First-principles data

Q: What does LDA give for Ni2In-type SrF2 (P6_3/mmc) (at 3 GPa)?
A: The calculated Eg is 6.5 eV.

Task: estimate the PBEsol result for Sr2Ti2Sb2OF2 (I4/mmm) (+0.75% biaxial strain in the (001) plane).
Answer: calculated Eg 0.0 eV

Q: What does HSE06 give for Ca2MnS3 (P-3m1) (on the lattice of Ca2MgS3)?
A: The calculated Eg is 2.4 eV.

Q: What does PBEsol give for Fe2CrMn (Fm-3m)?
A: The calculated Eg is 0.0 eV.

Task: estimate the HSE06 result for Ti8AgPdZn2 (I4/mmm).
Answer: calculated Eg 0.0 eV

Task: estimate the AM05 result for RbMg4PAs2 (P4/mmm).
Answer: calculated Eg 1.3 eV

Q: What does PBEsol give for AuSbSn (R-3m) (on the lattice of CuSbSn)?
A: The calculated Eg is 0.0 eV.

Task: estimate the HSE06 result for Ba2InTe4 (P2_1/m) (+3% biaxial strain in the (001) plane).
Answer: calculated Eg 0.0 eV

Q: What does GFN1-xTB (tight binding) give for B4N2PSb (Cm) (-3% biaxial strain in the (100) plane)?
A: The calculated Eg is 0.0 eV.

Task: estimate the PBEsol result for ε-FeSi-type NiSi (+3% shear strain between [001] and [110]).
Answer: calculated Eg 0.0 eV
In the lab, unstrained NiSi (Pnma) shows a band gap of 0 eV (a metal, no gap).

Task: estimate the HSE06 result for C4H12F4O2S2Pb2 (P-1) (at 4.5 GPa).
Answer: calculated Eg 5.1 eV

Q: What does HSE06 give for FePt3Pd3 (Cm)?
A: The calculated Eg is 0.0 eV.